Computed values

Pd5Pt4Pb (Cmmm) by DFT (PBE) → V/N 16.2 A^3/atom
CuPdF6 (P-1) by DFT (r2SCAN) → G-modulus 25 GPa, elastic modulus 64 GPa
lithium calcium nickel fluoride (LiCaNiF$_{6}$) (C2/c, No. 15) by DFT (r2SCAN) (remark: the magnetic order is undecided) → largest atomic magnetic moment 0.84 μB, saturation magnetic polarisation J$_{s}$ 0.11 T, energetic preference for ferromagnetism over the lowest-lying alternative ordering 0.0 meV per magnetic atom
Cd1 Li1 O4 P1 (Pna2$_{1}$, No. 33) by DFT (r2SCAN) → magnetization M 0.00 μ_B/atom
Al1 Ge1 O6 Sb1 (P312, No. 149) by DFT (r2SCAN) → formation energy -2.11 eV per atom
barium palladium fluoride (BaPdF$_{4}$) (I4/mcm, No. 140) by hybrid DFT (HSE06) → computed VBM–CBM gap 3.80 eV
type-I clathrate Ba$_{4}$Cu$_{3}$Ge$_{20}$ by DFT (r2SCAN) → formation energy -0.33 eV per atom
B2 Co1 Fe1 Ir4 Zr2 (P4/mbm, No. 127) by DFT (r2SCAN) → largest atomic magnetic moment 3.25 μB, saturation magnetic polarisation J$_{s}$ 0.36 T, unsigned degree of spin polarisation at E$_{F}$ 52 %, energetic preference for ferromagnetism over the lowest-lying alternative ordering 37 meV per magnetic atom
lithium manganese arsenide (LiMnAs) (P4/nmm, No. 129), transition: Néel by r²SCAN+rVV10 fit to orders, mean field → molecular-field Néel point (fit to ordered spin states) 1648 K
Ho2NiPt7 (I4/mmm), pH: 7 by a Pourbaix diagram (r²SCAN, with tabulated energies of ions and oxides) → Gibbs free energy relative to the stable Pourbaix phases at 0 V and pH 7 0.36 eV per atom, atomic fraction lost to dissolution or gas evolution at pH 7 and 0 V (excluding O and H) 20 %, V(O-containing solid products)/V(parent) at pH 7, E = 0 V 0.0
rucklidgeite (PbBi$_{2}$Te$_{4}$) (R$\bar{3}$m, No. 166) by hybrid DFT (HSE06) → computed VBM–CBM gap 0.94 eV [experiment: band gap 0.23 eV (an indirect gap, at 17 K, by angle-resolved photoemission, on a single crystal)]
intermetallic Er$_{5}$Ru$_{2}$Zn$_{2}$ (I4/mmm, No. 139) by DFT (r2SCAN) (remark: 4f moments left out; the magnetic order is undecided) → largest atomic magnetic moment 0.09 μB, saturation magnetic polarisation J$_{s}$ 0.03 T, unsigned degree of spin polarisation at E$_{F}$ 1 %, energetic preference for ferromagnetism over the lowest-lying alternative ordering 4 meV per magnetic atom
CsSnBrCl$_{2}$ perovskite (P4/mmm, No. 123) by HSEsol → computed minimum direct energy gap 0.73 eV, volumetric mass density 3.77 g/cm3, decomposition energy (negative if stable) 18 meV per atom [experiment: CsSnBrCl2 (alloy, Pm-3m): band gap 2.42 eV (diffuse reflectance)]
Mg3TaO3F5 (Pmm2) by DFT (r2SCAN) → formation energy -3.55 eV per atom
Cl1 F5 Sc2 (Cmmm, No. 65) by hybrid DFT (HSE06) → computed VBM–CBM gap 6.10 eV
Ag2 Ba1 Se4 Si1 (I$\bar{4}$2m, No. 121) by hybrid DFT (HSE06) → magnetization M 0.00 μ_B/atom
Mg5 N2 S2 (P$\bar{3}$m1, No. 164) by DFT (r2SCAN) → V/N 15.8 A^3/atom
intermetallic NbPt$_{3}$ (Pmmn, No. 59) by DFT (r2SCAN) → computed VBM–CBM gap 0.00 eV
cesium cadmium bromide (Cs$_{2}$CdBr$_{4}$) (Fd$\bar{3}$m, No. 227) by DFT (PBE) → V/N 47.0 A^3/atom [experiment: Cs2CdBr4 (Pnma): volume 40.60 Å³/atom (diffraction)]
C1 N1 O1 Rb1 (R3m, No. 160) by DD-r²SCANH with spin-orbit coupling → computed VBM–CBM gap 8.49 eV
cadmium palladium fluoride (CdPd$_{2}$F$_{6}$) (P2$_{1}$/c, No. 14) by DFT (r2SCAN) → largest atomic magnetic moment 1.36 μB, saturation magnetic polarisation J$_{s}$ 0.00 T, energetic preference for ferromagnetism over the lowest-lying alternative ordering -90 meV per magnetic atom
strontium actinium chromium oxide (SrAcCrO$_{4}$) (I4mm, No. 107) by r²SCAN+U → V/N 13.9 A^3/atom
Cl2 O2 Ta1 (P$\bar{1}$, No. 2) by evGW0 from PBE → minimum direct band gap (evGW0) 4.21 eV
La9 P7 Rh2 Si2 (I4/mmm, No. 139) by DFT (r2SCAN) → volumetric mass density 5.49 g/cm3, decomposition energy (negative if stable) 8 meV per atom, cohesive energy 5.55 eV per atom, N(E$_{F}$) 0.20 per eV per atom
C6 Cd1 Cs2 Fe1 N6 (Fm$\bar{3}$m, No. 225) by r²SCAN+rVV10 → computed minimum direct energy gap 4.80 eV
potassium molybdenum chloride (KMoCl$_{4}$) (Cmc2$_{1}$, No. 36) by r²SCAN+U+rVV10 → largest atomic magnetic moment 2.06 μB, saturation magnetic polarisation J$_{s}$ 0.00 T, energetic preference for ferromagnetism over the lowest-lying alternative ordering -12.7 meV per magnetic atom
Zr3Pd (I-42m) by DFT (r2SCAN) → computed VBM–CBM gap 0.00 eV
barium europium oxide (Ba$_{2}$EuO$_{3}$) (Cmcm, No. 63) by r²SCAN+U, with Eu²⁺ and U = 5 eV → position of the lowest unoccupied 4f level (r2SCAN+U) 12.2 eV, r2SCAN+U energy of the highest occupied 4f state 1.6 eV
intermetallic Ta$_{3}$Os (P4/mmm, No. 123) by DFT (r2SCAN) → formation energy -0.32 eV per atom
Br2 H1 Lu1 (P6$_{3}$/mmc, No. 194) by G₀W₀@r²SCAN → computed difference between the direct and fundamental G0W0 band gaps without excitonic effects 0.05 eV
Cu4TiSe4 (P-43m) by DFT (PBE) → volumetric mass density 5.65 g/cm3, cohesive energy 3.80 eV per atom
B1 Bi1 S3 (P6$_{3}$, No. 173) by r²SCAN+rVV10 → volumetric mass density 4.66 g/cm3, decomposition energy (negative if stable) 73 meV per atom, cohesive energy 4.01 eV per atom